Simulation summary

Na2ZnS2 (Ibam); r2SCAN meta-GGA; mean atomic volume: 20.9 A^3/atom
NaBF4 (sodium borofluoride) (I-42m); r2SCAN meta-GGA; mean atomic volume: 11.5 A^3/atom; vs expt.: NaBF4 (Cmcm): volume 12.11 Å³/atom (diffraction)
AgInSnS4 (Imma); r²SCAN+rVV10; mean atomic volume: 22.3 A^3/atom
Y2Au2Sn (P4/mbm); r2SCAN meta-GGA; mean atomic volume: 23.4 A^3/atom
BaYCuTe3 (Cmcm); r2SCAN meta-GGA; mean atomic volume: 31.5 A^3/atom; vs expt.: volume 30.44 Å³/atom (diffraction)
Fe3V2O8 (P1); r²SCAN+U; mean atomic volume: 10.2 A^3/atom
Eu2CuZnSn2 (P3m1); r2SCAN meta-GGA; mean atomic volume: 24.8 A^3/atom
Eu2BiO2 (I4/mmm); r2SCAN meta-GGA; mean atomic volume: 22.7 A^3/atom
L21 Pd2ZrSn; DFT (PBE); mean atomic volume: 18.3 A^3/atom
CoNiSi (P63/mmc); r2SCAN meta-GGA; mean atomic volume: 10.6 A^3/atom
K4ZnSb2 (R-3m); DFT (PBE); mean atomic volume: 43.9 A^3/atom
Cs4CrSiP4 (C2/m); r²SCAN+rVV10; mean atomic volume: 32.3 A^3/atom
Ba2SiO4 (dibarium silicate) (Cmc21); DFT (PBE); mean atomic volume: 17.8 A^3/atom; vs expt.: Ba2SiO4 (Pnma): volume 15.84 Å³/atom (diffraction)
Sr2LuTaO6 (I4/m); r2SCAN meta-GGA; mean atomic volume: 13.8 A^3/atom
LiClO4 (I-42m); r²SCAN+rVV10; mean atomic volume: 11.2 A^3/atom; vs expt.: LiClO4 (Pnma): volume 11.91 Å³/atom (173 K, diffraction)
K2HgNiF6 (Fm-3m); r²SCAN+U; mean atomic volume: 15.4 A^3/atom
Na2MgSnSe4 (C2/c); r²SCAN+rVV10; mean atomic volume: 23.1 A^3/atom
SbTe4SI3 (P21/m); r²SCAN+D4; mean atomic volume: 36.0 A^3/atom
YCo12 (I4/mmm); r2SCAN meta-GGA; mean atomic volume: 12.1 A^3/atom
Fe3Ir2 (P4/m); r2SCAN meta-GGA; mean atomic volume: 13.2 A^3/atom
HgAu2SnSe4 (Pc); r²SCAN+rVV10; mean atomic volume: 27.4 A^3/atom
GdCu2I5 (C2/c); r²SCAN+rVV10; mean atomic volume: 33.7 A^3/atom
NaNiO2 (Pmmn); r2SCAN meta-GGA; mean atomic volume: 9.8 A^3/atom; vs expt.: NaNiO2 (C2/m): volume 9.98 Å³/atom (diffraction)
Cr2MoN4 (Fd-3m); r2SCAN meta-GGA; mean atomic volume: 10.4 A^3/atom